Compound & Space group & Method & Result & measured \\
\hline
Ba$_{2}$BC$_{2}$N$_{2}$(CN) & Cm & r2SCAN & atomic volume 18.7 A^3/atom & - \\
EuRu2As2 & I4/mmm & r2SCAN & maximum local magnetic moment 6.82 μ_B; saturation magnetic polarisation J$_{s}$ 0.86 T; magnitude of the spin polarisation P at the Fermi energy 32 %; energy of the lowest non-ferromagnetic order relative to the ferromagnetic state 10 meV per magnetic atom & saturation moment per atom = 1.352 μB (polycrystal, 2 K, SQUID magnetometry in 10 kOe) \\
Ag6ZrF14 & C2/m & r2SCAN & calculated E$_{g}$ (direct) 0.53 eV & - \\
lithium tetrahydroberyllate (Li$_{2}$BeH$_{4}$) & I$\bar{4}$2d & DD-RSH-CAM & calculated E$_{gap}$ 7.25 eV & - \\
manganese thorium oxide Mn$_{2}$ThO$_{6}$ & P$\bar{3}$1m & derived from a Pourbaix diagram (r2SCAN+U, with tabulated energies of ions and oxides) & highest energy above the Pourbaix hull per Mn atom at pH 14 for potentials from 0.6 to 1.5 V 0.51 eV & - \\
magnesium manganese rhenium oxide Mg$_{2}$MnReO$_{6}$ & R3 & r2SCAN & atomic volume 10.6 A^3/atom & - \\
V$_{3}$O$_{2}$F$_{4}$ & Pmn2$_{1}$ & r2SCAN+rVV10 & calculated density 4.31 g/cm³; ΔE vs. competing phases -5 meV per atom; atomization energy per atom 5.70 eV atom⁻¹ & - \\
KMn2SbTe & I4mm & r2SCAN & maximum altermagnetic spin splitting 0.62 eV; average altermagnetic (AM) splitting of opposite-spin bands 0.257 eV; E(lowest non-altermagnetic order) − E(lowest altermagnetic order) 2.8 meV per magnetic atom & - \\
V3N & I-42m & r2SCAN & calculated density 6.58 g/cm³; ΔE vs. competing phases 358 meV per atom; atomization energy per atom 5.17 eV atom⁻¹; electronic DOS g(E$_{F}$) 0.88 per eV per atom & V3N (hexagonal): density = 5.98 g/cm³ \\
intermetallic Zr$_{2}$TaNb & Cmmm & r2SCAN & atomic volume 20.1 A^3/atom & - \\
Ti$_{3}$V$_{3}$Si$_{2}$B & P$\bar{6}$2m & r2SCAN & maximum local magnetic moment 0.76 μ_B; saturation magnetic polarisation J$_{s}$ 0.00 T; magnitude of the spin polarisation P at the Fermi energy 0.0 %; energy of the lowest non-ferromagnetic order relative to the ferromagnetic state -1 meV per magnetic atom & - \\
zirconium tantalum osmium silicide Zr$_{3}$TaOs$_{3}$Si$_{2}$ & P$\bar{6}$2m & r2SCAN & atomic volume 17.0 A^3/atom & - \\